First-principles data

[GGA-PBEsol] Tl2PdHg2Cl8 [C2/m, monoclinic]: lattice constant a = 11.23 angstrom, unit-cell edge length b = 6.664 angstrom, c = 9.675 angstrom [experiment: a = 11.358 Å (on the paper's own axes)]
[r²SCAN] Zr3TiNb3N8 [R-3m, rhombohedral]: lattice constant a = 6.236 angstrom, c = 15.47 angstrom